[PET-OMat-S (machine-learned potential)] Hf2Ge [I4/mcm], -1% biaxial strain in the (001) plane (remark: without LO-TO splitting): highest Γ-point phonon frequency = 245 cm⁻¹
[PBEsol] orthorhombic lead oxide Pb3O4 [Pbam], [010] axis strained uniaxially by +4.5% (remark: without LO-TO splitting): highest Γ-point phonon frequency = 481 cm⁻¹ [observed: unstrained Pb3O4 (minium, P42/mbc): highest zone-centre phonon = 548 cm⁻¹ (powder, 295 K, micro-Raman)]
[r²SCAN] chalcopyrite CdGeAs2, [001]–[110] shear strain: +1.2% (remark: without LO-TO splitting): highest Γ-point phonon frequency = 263 cm⁻¹ [observed: CdGeAs2 (I-42d): highest zone-centre phonon = 274 cm⁻¹ (at room temperature, by Raman scattering, on a slice of an ingot)]
[PBEsol] orthorhombic magnesium molybdenum phosphide Mg3MoP4 [Pmn21] (remark: without LO-TO splitting): highest Γ-point phonon frequency = 423 cm⁻¹
[PET-OMat-S (machine-learned potential)] rhombohedral GeSi8C [R3m], +0.5% (10-10) biaxial strain (remark: without LO-TO splitting): highest Γ-point phonon frequency = 724 cm⁻¹
[CHGNet 0.3.0 (machine-learned potential)] Ba6InGaO10 [I-42m], +3% biaxial strain in the (001) plane, other dimensions held (remark: without LO-TO splitting): highest Γ-point phonon frequency = 528 cm⁻¹
[MACE-MPA-0 (machine-learned potential)] tetragonal intermetallic YLaRu2Sn2 [P4mm] (remark: without LO-TO splitting): highest Γ-point phonon frequency = 183 cm⁻¹
[PBEsol] monoclinic ThRb2Br2I4 [C2/m] (remark: without LO-TO splitting): highest Γ-point phonon frequency = 190 cm⁻¹
[PBEsol] orthorhombic intermetallic Rh2Sn3Pb [Fmm2], under 6 GPa (remark: without LO-TO splitting): highest Γ-point phonon frequency = 245 cm⁻¹
[MACE-MPA-0 (machine-learned potential)] La5YAu4Cd2 [I4mm], on the lattice of La5YAu4Zn2 (remark: without LO-TO splitting): highest Γ-point phonon frequency = 127 cm⁻¹
[SevenNet-l3i5 (machine-learned potential)] rhombohedral intermetallic Ti2CoAl3 [R-3m], under 2 GPa (remark: without LO-TO splitting): highest Γ-point phonon frequency = 607 cm⁻¹
[r²SCAN] orthorhombic intermetallic Sr2Pd2Ag [Immm], [010]–[100] shear strain: +0.75% (remark: without LO-TO splitting): highest Γ-point phonon frequency = 158 cm⁻¹
[MACE-MPA-0 (machine-learned potential)] hexagonal tungsten vanadium carbide WV4C5 [P-6m2] (remark: without LO-TO splitting): highest Γ-point phonon frequency = 644 cm⁻¹
[PBEsol] chalcopyrite ZnGeP2 [I-42d], -1% (110) biaxial strain (remark: without LO-TO splitting): highest Γ-point phonon frequency = 394 cm⁻¹ [observed: unstrained ZnGeP2 (I-42d): highest zone-centre phonon = 399 cm⁻¹ (optical phonon spectroscopy)]
[AM05] Ag3AsSe4 [P-43m] (remark: without LO-TO splitting): highest Γ-point phonon frequency = 215 cm⁻¹
[HISS] AgHfPO5 [C2/c] (remark: without LO-TO splitting): highest Γ-point phonon frequency = 1127 cm⁻¹